PET-OMat-S (machine-learned potential) run on trigonal lanthanum oxyselenide [P-3m1], -1% (0001) biaxial strain finished: volume = 20.7 Å³ per atom [measured: unstrained La2O2Se (P-3m1): volume = 20.44 Å³/atom (diffraction)]
Stillinger-Weber (force field) run on trigonal S1 Se2 Zn3 [P3m1], uniaxial strain ε = -0.5% along [1-100] finished: volume = 21.8 Å³ per atom
SevenNet-0 (machine-learned potential) run on orthorhombic Cr3 Hf2 N6 Zr1 [Amm2], 12 GPa finished: volume = 10.1 Å³ per atom
DFT (r2SCAN) run on InCu3O2 [Pmma] finished: volume = 15.5 Å³ per atom
PET-OMat-S (machine-learned potential) run on Fe4GeSi3 [R3] finished: volume = 11.4 Å³ per atom
DFT (r2SCAN) run on WMoGe2Si2 [Cm] finished: volume = 14.2 Å³ per atom
DFT-PBEsol run on rhombohedral C1 Hf1 N1 Zr1 [R3m] finished: volume = 12.0 Å³ per atom
PET-OMat-S (machine-learned potential) run on rhombohedral cadmium germanium diphosphide [R3m] finished: volume = 23.9 Å³ per atom [measured: CdGeP2 (I-42d): volume = 22.15 Å³/atom (diffraction)]
DFT-PBEsol run on rocksalt rubidium iodide, 1 GPa finished: volume = 45.0 Å³ per atom [measured: RbI (Fm-3m) at ambient pressure: volume = 49.47 Å³/atom (diffraction)]
GFN1-xTB (tight binding) run on hexagonal dicobalt silicide [P63/mmc] finished: volume = 10.9 Å³ per atom [measured: Co2Si (Pnma): volume = 10.89 Å³/atom (diffraction)]
GFN1-xTB (tight binding) run on hexagonal Mo1 S4 W1 [P-6m2], 0.5 GPa finished: volume = 17.2 Å³ per atom
PET-OMAD-S (machine-learned potential) run on AlB2-type yttrium diboride, uniaxial strain ε = -1.5% along [1-100] finished: volume = 11.7 Å³ per atom [measured: unstrained YB2 (P6/mmm): volume = 11.98 Å³/atom (diffraction)]
DFT-PBE run on tetragonal K1 Mn1 Sb1 [P4/nmm] finished: volume = 29.0 Å³ per atom [measured: volume = 29.00 Å³/atom (diffraction)]
DFT-PBEsol run on tetragonal tin monophosphide [I4mm] finished: volume = 21.6 Å³ per atom
PBE+D3(BJ) run on TiSnS4 [P-3m1] finished: volume = 20.4 Å³ per atom
PET-OMAD-S (machine-learned potential) run on hexagonal lanthanum sesquioxide, +1.6% (0001) biaxial strain (remark: doubtful: it relaxed to a cell whose proportions differ from the given one's by over 8%) finished: volume = 16.1 Å³ per atom [measured: unstrained La2O3 (Ia-3): volume = 18.62 Å³/atom (diffraction)]
SevenNet-0 (machine-learned potential) run on cubic perovskite rubidium trifluorozincate [Pm-3m] finished: volume = 14.7 Å³ per atom [measured: RbZnF3 (P63/mmc): volume = 14.50 Å³/atom (diffraction)]
SevenNet-l3i5+D3(BJ) (machine-learned potential) run on tetragonal Br3 Li6 N1 [I4/m], I4/m before relaxation finished: volume = 16.6 Å³ per atom [measured: Br3 Li6 N1 (Fm-3m): volume = 17.59 Å³/atom (diffraction)]
DFT (r2SCAN) run on cubic caesium lead bromide [Pm-3m], uniaxial strain ε = -1.5% along [110] finished: volume = 41.6 Å³ per atom [measured: unstrained CsPbBr3 (Pm-3m): volume = 40.45 Å³/atom (diffraction)]
PET-OMat-S (machine-learned potential) run on tetragonal Hf1 Se4 Sn1 [P-4m2], 1.5 GPa finished: volume = 25.0 Å³ per atom
DFT-PBEsol run on hexagonal Si3 Ti3 V2 [P63/mcm], -2% (10-10) biaxial strain finished: volume = 13.6 Å³ per atom
DFT-PBE run on hexagonal C1 In1 V2 [P63/mmc], uniaxial strain ε = +1.5% along [1-100] finished: volume = 13.6 Å³ per atom
MACE-MPA-0 (machine-learned potential) run on orthorhombic Ge1 O8 Pb2 Si1 [Cmm2] finished: volume = 11.6 Å³ per atom
WC run on ZrTaSiN [R3m] finished: volume = 14.5 Å³ per atom
r2SCAN+rVV10 run on BePtS3 [Cmcm], at 4 GPa finished: volume = 17.2 Å³ per atom
MACE-MPA-0 (machine-learned potential) run on SnBi2Te4 [I-4m2], +0.5% uniaxial strain along [001] finished: volume = 35.9 Å³ per atom
MACE-MPA-0+D3(BJ) (machine-learned potential) run on orthorhombic Ge1 O4 Sn1 [Pmn21], uniaxial strain ε = +1.5% along [100] finished: volume = 11.0 Å³ per atom
MEAM (force field) run on hexagonal Fe3 Mn1 [P-6m2] finished: volume = 11.9 Å³ per atom
DFT (r2SCAN) run on Ag2Cu2Al [Immm], -2.4% biaxial strain in the (100) plane finished: volume = 14.2 Å³ per atom
rigid-ion Morse (force field) run on monoclinic O8 Si3 Sn1 [C2], -2.4% (001) biaxial strain finished: volume = 14.1 Å³ per atom
MACE-MPA-0 (machine-learned potential) run on tetragonal O6 Sn1 Sr2 Zr1 [I4/m], -2.4% (100) biaxial strain finished: volume = 13.6 Å³ per atom
SevenNet-l3i5 (machine-learned potential) run on orthorhombic Bi1 Cu6 Zn1 [Pmm2], -1% (010) biaxial strain finished: volume = 14.5 Å³ per atom